Calculated properties

| formula | symmetry | case | method | remark | result | experiment |
|---|---|---|---|---|---|---|
| CoIn₂ | I4/mmm | - | RPBE | - | DOS near EF (about ±0.2 eV) 0.782 states/eV per atom; average Fermi velocity 4.273 10⁵ m/s; spin polarisation of the electronic states near the Fermi level -19.17 %; highest spin magnetic moment among all atomic sites 0.829 Bohr magnetons | - |
| Pb3GeSn2 | P3m1 | - | r2SCAN | - | DOS near EF (about ±0.2 eV) 0.175 states/eV per atom | - |
| Ba₂FeVO₆ | Pmm2 | uniaxial strain ∥ [100]: -2.4% | PBEsol | - | DOS near EF (about ±0.2 eV) 0.254 states/eV per atom; spin polarisation of the electronic states near the Fermi level -42.28 %; highest spin magnetic moment among all atomic sites 3.154 Bohr magnetons; energy difference ΔE with respect to the unstrained lattice 4.453 meV per atom; tension-positive uniaxial stress -4.966 GPa | - |
| BaMn₂P₂ | I4/mmm | - | r2SCAN | - | DOS near EF (about ±0.2 eV) 0.522 states/eV per atom; spin polarisation of the electronic states near the Fermi level -20.03 %; highest spin magnetic moment among all atomic sites 1.871 Bohr magnetons | BaMn2P2 (ThCr2Si2-type tetragonal, I4/mmm): ordered moment = 4.2 μB (powder, for Mn, neutron diffraction) |
| AgNiPCl | R3m | fixed AgNiPBr cell | PBEsol | doubtful: the average over energy may be far from the value at the Fermi level itself, and can even change the other way | DOS near EF (about ±0.2 eV) 0.638 states/eV per atom | - |
| Ti₂Te₃S | - | sheet | r2SCAN | - | DOS near EF (about ±0.2 eV) 0.475 states/eV per atom | - |
| Hg₄TeSeS₂ | Fmm2 | fixed In₄TeSeS₂ cell | PBE | doubtful | DOS near EF (about ±0.2 eV) 0.252 states/eV per atom | - |
| TiVGe4 | F222 | - | r2SCAN | - | DOS near EF (about ±0.2 eV) 0.408 states/eV per atom | - |